MACE-MPA-0 (machine-learned potential) run on Hf4N3O in No. 65 finished: lowest optical-branch frequency at the BZ center (negative for an imaginary mode) = 77.21 1/cm
PET-OMat-S (machine-learned potential) run on Ti4RuPd in P4/mmm finished: V/N = 15.7 A^3/atom
MACE-MPA-0 (machine-learned potential) run on VRuAuZn in F-43m finished: heat of formation = -0.02 eV per atom
r2SCAN meta-GGA run on diyttrium carbide electride, +1.6% (0001) biaxial strain finished: V/N = 23.8 A^3/atom [measured: unstrained Y2C (R-3m): volume = 22.71 Å³/atom (diffraction)]
HSE06 hybrid DFT run on Ga4Al2Sb3P3 in No. 156 finished: calculated lowest direct band-gap energy E_dir = 0.248 eV
DFT (PBEsol) run on CsMgAgTe2 in I-4m2 finished: Debye characteristic temperature from elastic data = 159.3 K
HSE06 hybrid DFT run on In2GaAlAs3P in Cm finished: volumetric mass density = 4.857 g/cm³, mean NN distance = 2.461 Å, lattice parameter along the a axis = 13.69 Å, b = 4.127 Å, c = 7.153 Å, angle β between the conventional lattice vectors a and c = 99.82 °
DFT-LDA run on LaCu4Pd in No. 216 finished: V/N = 14.4 A^3/atom
DFT (PBEsol) run on NaGaO2 in I-42d, -3% biaxial strain in the (100) plane, other dimensions held (remark: without LO-TO splitting) finished: maximum zone-center phonon frequency (no LO-TO splitting) = 733 1/cm
HSE06 hybrid DFT run on GaAlNAs in No. 156 finished: heat of formation = -0.41 eV per atom
HSE12s run on Ag2In2TeS3 in No. 5, at the lattice parameters of Ag2Ga2TeS3 finished: calculated band-gap energy = 1.61 eV
DFT-LDA run on InB3As2SbP in No. 6 finished: calculated band-gap energy = 0.00 eV
PET-OMAD-S (machine-learned potential) run on Ag2CaPbBr6 in No. 146 (remark: without LO-TO splitting) finished: maximum zone-center phonon frequency (no LO-TO splitting) = 178 1/cm
BEEF-vdW run on Pt2Cu5Ni in I4/mmm, -1% biaxial strain in the (100) plane finished: V/N = 13.0 A^3/atom
DFT-LDA run on Al2BAs2Sb in No. 44 finished: average electron effective mass = 0.33 m₀
r2SCAN+D3(BJ) run on Mg2SnGeO6 in No. 12 finished: average ε∞ = 3.719, polarization-averaged long-wavelength refractive index = 1.928